Calculated properties

At the PBEsol level, Co3NiSi8 (space group I4/mmm) (+0.75% biaxial strain in the (001) plane) shows a cell volume per atom of 12.7 Å3/atom.
According to RPBE, Sn3Si (space group P3m1) has a cell volume per atom of 32.9 Å3/atom.
At the PET-MAD-S 1.6 (machine-learned potential) level, SnS (space group F-43m) shows a cell volume per atom of 33.9 Å3/atom. In experiments on SnS (Pnma), the volume is 24.31 Å³/atom (diffraction).
According to optB86b-vdW, In₂AlAs₃ (space group P3m1) (-3.6% uniaxial strain along [11-20]) has a cell volume per atom of 26.5 Å3/atom.
According to PBE+D3(BJ), vanadium trichloride (space group R3̄) (at 6 GPa) has a cell volume per atom of 18.6 Å3/atom. In the lab, VCl3 (R-3) at ambient pressure shows a volume of 22.62 Å³/atom (diffraction).
According to r2SCAN+rVV10, SnCd₃Se₂Te₂ (space group Pm) has a cell volume per atom of 26.1 Å3/atom.
At the r²SCAN level, titanium (space group Im3̄m) shows a cell volume per atom of 17.2 Å3/atom. In experiments on it, the volume is 17.68 Å³/atom (298 K, diffraction).
According to MACE-MPA-0 (machine-learned potential), Sr2TiRuO6 (space group P4/mmm) has a cell volume per atom of 12.5 Å3/atom.
According to PBE, Pb₂ZrHfO₆ (space group R3m) (+0.8% uniaxial strain along [0001]) has a cell volume per atom of 14.9 Å3/atom.
At the r2SCAN+rVV10 level, Ni₂CuSn (space group F4̄3m) shows a cell volume per atom of 12.9 Å3/atom. Measurements on Ni2CuSn (Fm-3m) find a volume of 13.05 Å³/atom (diffraction).
According to GFN1-xTB (tight binding), ordered Sn₀.₅Ge₀.₅ (space group Imm2) (-1% biaxial strain in the (010) plane) has a cell volume per atom of 28.3 Å3/atom.
At the PET-OMAD-S (machine-learned potential) level, Y2InGaSe6 (space group P-6m2) (at 16 GPa) shows a cell volume per atom of 22.6 Å3/atom.